Within GGA-PBE, ordered Hf0.4Ti0.6N in #166 is found to have a DOS within ~0.2 eV of E_F of 0.406 states/eV per atom.

PtNiGe2 in #31 (-3% uniaxial strain along [010]) was studied in r²SCAN, where its DOS within ~0.2 eV of E_F equals 0.334 states/eV per atom.

hcp copper (+0.75% biaxial strain in the (10-10) plane) was studied in LDA, where its volume per atom equals 10.9 Å³ per atom. Experimentally, unstrained Cu (Fm-3m) has a volume of 11.49 Å³/atom (180 K, diffraction).

AuSe3 in #123 was studied in PBE+D3(BJ), where its DOS within ~0.2 eV of E_F equals 0.441 states/eV per atom and its mean carrier speed at the Fermi energy equals 11.20 10⁵ m/s.

Within r²SCAN, Ag6MnV2F18 in #2 is found to have a net magnetization of 0.18 μB/atom.

Within GGA-PBEsol, B2 VRu in Pm-3m (+2% biaxial strain in the (001) plane) is found to have a DOS within ~0.2 eV of E_F of 1.588 states/eV per atom, a mean carrier speed at the Fermi energy of 2.964 10⁵ m/s, a ΔE vs. the undeformed cell of 10.03 meV/atom and a mean in-plane stress (negative in compression) of 5.474 GPa.

K3NaCr2O8 in #164 (at 3 GPa) was studied in PET-OMAD-S (machine-learned potential) (remark: without LO-TO splitting), where its top zone-centre optical mode equals 987 cm-1. Experimentally, K3NaCr2O8 (P-3m1) at ambient pressure has a highest zone-centre phonon of 943.5 cm⁻¹ (powder, 297 K, infrared absorption).

Li8GeO6 in #148 (+1.6% biaxial strain in the (0001) plane) was studied in HSE, where its calculated minimum vertical band gap equals 5.835 eV.

Within HSE06@PBE, SnF4 in I4/mmm (-0.8% biaxial strain in the (001) plane) is found to have a calculated minimum vertical band gap of 5.732 eV.

cubic lanthanum ferrite (at 2 GPa) was studied in LAK, where its DOS within ~0.2 eV of E_F equals 0.217 states/eV per atom, its degree of spin polarisation around E_F equals -15.02 % and its largest atomic spin magnetic moment equals 4.090 μ_B. Measurements on LaFeO3 (orthorhombic perovskite, Pnma) at ambient pressure find an ordered moment of 4.6 μB (for Fe).

Within SevenNet-0 (machine-learned potential), Nb in Fm-3m is found to have a volume per atom of 18.9 Å³ per atom. Experiment gives Nb (Im-3m) a volume of 18.07 Å³/atom (diffraction).

HgZnSiS4 in #82 was studied in GGA-PBE, where its volume per atom equals 23.4 Å³ per atom.

indium disilicate in #12 (-1.5% biaxial strain in the (100) plane) was studied in HSE06@PBE, where its calculated band gap equals 4.94 eV.

Within LDA, ordered In0.25Al0.75N in #156 (-3.6% uniaxial strain along [0001]) is found to have a calculated band gap of 1.77 eV.

AlGeSiO6 in #3 (+0.8% biaxial strain in the (001) plane) was studied in PET-OMAD-S (machine-learned potential), where its ΔE vs. the undeformed cell equals 0.555 meV/atom and its mean in-plane stress (negative in compression) equals 0.702 GPa.

Within WC, Mg2GeZnO4 in #160 (on the lattice of Mg2CdZnO4) is found to have a calculated minimum vertical band gap of 2.080 eV.

Mo2VReS8 in #187 was studied in r²SCAN+rVV10 (remark: doubtful: it includes the strain energy of another functional's geometry), where its ΔE_f equals -0.92 eV per atom.

Within GFN1-xTB (tight binding), ordered CuBr0.5I0.5 in #26 is found to have a volume per atom of 27.2 Å³ per atom.

Lu3Co3Ga8 in Immm was studied in GGA-PBE, where its cell length a equals 4.078 Å, its unit-cell parameter b equals 9.612 Å and its c equals 12.00 Å.

Within PET-OMAD-S (machine-learned potential), Ge3Si3N8 in R-3m is found to have a volume per atom of 9.1 Å³ per atom.

antimony triselenide in #62 was studied in PBE+D3(BJ), where its distance from antimony to the furthest atom in its first coordination sphere equals 3.110 Å.

zinc-blende CdSe in F-43m was studied in MACE-MPA-0 (machine-learned potential), where its bulk elastic modulus equals 39 GPa. In the lab, CdSe (P63mc) shows a bulk modulus of 55 GPa.

In3Al5N8 in Cm was studied in GGA-PBEsol, where its volume per atom equals 12.2 Å³ per atom.

ordered AlAs0.5Sb0.5 in #156 was studied in PET-MAD-S 1.6 (machine-learned potential), where its lowest ω_opt(Γ) (< 0 if imaginary) equals 63.15 cm-1.

Within GGA-PBEsol, MoCuCo2 in #123 is found to have a volume per atom of 11.5 Å³ per atom.

Within MACE-MPA-0 (machine-learned potential), MgZr4O8 in #166 is found to have a volume per atom of 14.1 Å³ per atom.

Within r²SCAN, LaPd5 in #191 (+1.5% biaxial strain in the (0001) plane) is found to have a volume per atom of 18.8 Å³ per atom. When unstrained LaPd5 (P6/mmm) is measured, the volume is 17.97 Å³/atom (diffraction).

Within LDA, In2AlN2As in P3m1 is found to have a lowest ω_opt(Γ) (< 0 if imaginary) of 28.44 cm-1.

Ba3HfSn2O9 in #123 was studied in SCAN (remark: doubtful), where its hole eff. mass (directional harmonic avg.) equals 1.499 m_e.

MgS in P63mc was studied in GGA-PBE, where its theoretical density equals 2.030 g/cm³, its average nearest-neighbour interatomic distance equals 2.463 Å, its cell length a equals 4.032 Å, its c equals 19.64 Å and its average distance from the Mg site to its 4 nearest neighbors equals 2.465 Å. In the lab, MgS (Fm-3m) shows a density of 2.68 g/cm³ (pycnometry).

Within r²SCAN, SnBi2Sb2Te7 in #164 (at 1 GPa) (remark: doubtful: the gap is so narrow that the bands may be crossed or inverted) is found to have a calculated minimum vertical band gap of 0.118 eV.

Within GW (G0W0@PBE), GeSi2 in Imm2 (-0.8% biaxial strain in the (001) plane) is found to have a calculated band gap of 0.89 eV.